DFT results

rock-salt YBi; PBE; volume: 31.7 Å³/atom
cubic SrNbO$_{3}$, -0.5% axial strain in the [110] direction; PBE; volume: 13.4 Å³/atom; vs observed: unstrained SrNbO3 (Pnma): volume = 13.07 Å³/atom (diffraction)
Na4SiO4 (space group P-1), -2% uniaxial strain along [010]; PET-OMat-S (machine-learned potential); volume: 13.1 Å³/atom; vs observed: unstrained Na4SiO4 (P-1): volume = 12.71 Å³/atom (diffraction)
PbSnAs2 (space group R3m); PET-MAD-S 1.6 (machine-learned potential); volume: 35.1 Å³/atom
KHg$_{4}$As$_{3}$ (space group P4/mmm, tetragonal); PBE; volume: 27.0 Å³/atom
low cristobalite (SiO$_{2}$), +2% axial strain in the [110] direction; PET-OMat-S (machine-learned potential); volume: 15.7 Å³/atom; vs observed: unstrained SiO2 (P41212): volume = 14.40 Å³/atom (338 K, diffraction)
epsilon-InSe, under biaxial strain of -1% in the (0001) plane; PBE+D3(BJ); volume: 28.7 Å³/atom
BaPbZr2O6 (space group P4/mmm); WC; volume: 14.5 Å³/atom
rhombohedral perovskite BiAlO$_{3}$; PBEsol; volume: 11.1 Å³/atom
PbSi$_{5}$C$_{6}$ (space group P3m1, trigonal), under biaxial strain of -1.6% in the (10$\bar{1}$0) plane; PET-MAD-S 1.6 (machine-learned potential); volume: 11.3 Å³/atom
ScZn$_{2}$Te$_{3}$H (space group P$\bar{6}$m2, hexagonal); optB88-vdW; volume: 21.4 Å³/atom
Al2PAs (space group P-4m2), P-4m2 order with 22% unlike pairs; GFN1-xTB (tight binding); volume: 21.5 Å³/atom
cubic Rb$_{2}$SnBr$_{6}$, at 4 gigapascals; SevenNet-0+D3(BJ) (machine-learned potential); volume: 28.6 Å³/atom
alpha-GeTe, under biaxial strain of -1.6% in the (0001) plane; PBE; volume: 27.5 Å³/atom; vs observed: unstrained GeTe (Fm-3m): volume = 27.27 Å³/atom (diffraction)
Sc$_{2}$BC$_{2}$ (space group I4/mmm, tetragonal); PBE; volume: 11.9 Å³/atom
Zn$_{4}$S$_{3}$Se (space group Pm, monoclinic); Stillinger-Weber (force field); volume: 20.7 Å³/atom